Mo2S3Se, nanosheet, uniaxial ε = -1.5% along the shortest lattice translation by GGA-PBEsol → calculated bandgap energy 1.73 eV
HfTa3Si8 [Amm2] by optB88-vdW → electronic DOS in a window of about ±0.4 eV centered on the Fermi energy 0.420 states/eV per atom
YScAlN3 [Pm] by HSEsol → calculated minimum direct band gap 1.567 eV
ZnGeO2 [Cm] by HSE06@PBE → calculated minimum direct band gap 3.238 eV
antimony telluride [R-3m], +3% biaxial (0001) strain at constant perpendicular cell length by PBE+D3(BJ) (remark: without LO-TO splitting) → top zone-centre optical mode 157 cm-1; vs experiment: unstrained Sb2Te3 (rhombohedral, R-3m): highest zone-centre phonon = 165 cm⁻¹ (Raman spectroscopy)
TiPd [Pm-3m], keeping the HfPd lattice by GGA-PBEsol → electronic DOS in a window of about ±0.2 eV centered on the Fermi energy 1.715 states/eV per atom, average v_F 3.122 10⁵ m/s, near-E_F spin polarization 21.44 %, second-order elastic constant C11 77.77 GPa, second-order elastic constant C12 87.18 GPa, second-order elastic constant C44 27.05 GPa
FeCoB2 [Amm2] by r²SCAN → electronic DOS in a window of about ±0.2 eV centered on the Fermi energy 0.545 states/eV per atom, average v_F 2.213 10⁵ m/s, near-E_F spin polarization -29.74 %, maximum atom-resolved spin moment 1.518 Bohr magnetons
ZnReN2 [P6_3/mmc] by r²SCAN → formation enthalpy 0.09 eV atom⁻¹